{"formula": "BaMg4P", "sg": "Cmcm", "xc": "r²SCAN", "magnetic moment per atom [μB per atom]": 0.00}
{"formula": "Ge2(OH)3F", "sg": "P31m", "xc": "DD-r2SCANH with spin-orbit coupling", "smallest vertical gap relative to the band gap Eg, both from DD-r2SCANH [eV]": 0.92}
{"formula": "double perovskite barium yttrium tantalate", "sg": "Fm-3m", "xc": "r2SCAN, of the electrons alone, at long wavelengths", "n": 2.060, "birefringence": 0.000}
{"formula": "PaO (protactinium monoxide)", "sg": "Pm-3m", "xc": "r²SCAN", "formation energy from the elements [eV/atom]": -2.51}
{"formula": "anti-La2O3-type Mg3Sb2", "xc": "r²SCAN", "formation energy from the elements [eV/atom]": -0.50, "expt.": "formation enthalpy -240 kJ/mol (298 K, thermochemical tables)"}
{"formula": "NbOI3 (niobium oxide triiodide)", "sg": "C2", "xc": "rev-vdW-DF2", "formation energy from the elements [eV/atom]": -1.11}
{"formula": "Y2TcH6", "sg": "Fm-3m", "xc": "GGA-PBEsol", "formation energy from the elements [eV/atom]": -0.62}
{"formula": "Bi2ScAlO6", "sg": "R3", "xc": "r²SCAN", "cell volume per atom [Å³ per atom]": 12.4}
{"formula": "CaSnP2", "sg": "I-42d", "xc": "HSE", "calculated band gap [eV]": 2.05}
{"formula": "WO3", "sg": "P31m", "xc": "r2SCAN+U, at 0 K, by one route", "spontaneous polarization [μC/cm2]": 48.0}
{"formula": "AcBO3", "sg": "P21/m", "xc": "r²SCAN", "modulus of rigidity [GPa]": 43, "E-modulus [GPa]": 113}
{"formula": "Ca2TiSnO6", "sg": "R3", "xc": "r²SCAN", "r2SCAN high-frequency relative permittivity": 4.50}
{"formula": "Janus SnSeS", "case": "temperature: 600, doping: 20", "xc": "a relaxation time of 10 fs in r2SCAN with spin-orbit coupling", "peak thermoelectric power factor (PF) for electrons at 600 K with a constant relaxation time of 10 fs [μW/(cm K²)]": 45.7, "(S²σ)_max for hole doping (CRTA, τ = 10 fs, T = 600 K) [μW/(cm K²)]": 38.7}
{"formula": "Cs2SiB4O9", "sg": "C2", "xc": "r²SCAN", "formation energy from the elements [eV/atom]": -2.67}
{"formula": "Y2PaBH4", "sg": "R3m", "xc": "r²SCAN", "magnetic moment per atom [μB per atom]": 0.00}
{"formula": "SbTe3", "sg": "R-3m", "case": "element: Te", "xc": "r2SCAN, with a core hole", "average Te 3d5/2 core-electron binding energy (CEBE) in the core-hole approach [eV]": 572.82, "ΔEB of Te 3d5/2 (max − min over sites) [eV]": 1.54}
{"formula": "Hf6Be22B", "sg": "Fm-3m", "xc": "r²SCAN", "cell volume per atom [Å³ per atom]": 11.2}
{"formula": "Li2Ag", "sg": "Pnma", "xc": "r²SCAN", "density [g/cm³]": 4.13, "atomization energy per atom [eV/atom]": 2.14, "DOS at EF [per eV per atom]": 0.359}
{"formula": "Li5Au8Sn3", "sg": "Pm-3m", "xc": "anisotropic Eliashberg theory in r2SCAN", "Tc (anisotropic Eliashberg, r2SCAN) [K]": 1.5}
{"formula": "Cu2ZnS3", "sg": "P63/mmc", "xc": "r²SCAN", "cell volume per atom [Å³ per atom]": 17.6}
{"formula": "K2PbS2", "sg": "P-3m1", "xc": "r2SCAN+rVV10", "cell volume per atom [Å³ per atom]": 29.2}
{"formula": "Zn2Mo3O8", "sg": "P63mc", "xc": "r2SCAN+U", "cell volume per atom [Å³ per atom]": 11.0, "expt.": "volume 10.94 Å³/atom (diffraction)"}
{"formula": "Cs2NaGaSb2", "sg": "Ibam", "xc": "DD-RSH-CAM with spin-orbit coupling", "calculated band gap [eV]": 1.40}
{"formula": "ScFeGe", "sg": "P-62m", "xc": "r²SCAN", "magnetic moment per atom [μB per atom]": 0.00}